Benchmark for C14H12CuN6O2S2 (P-1)

Volume: calculated: r2SCAN+rVV10 11.11 Å³/atom | expt.: 11.76 Å³/atom (296 K, diffraction)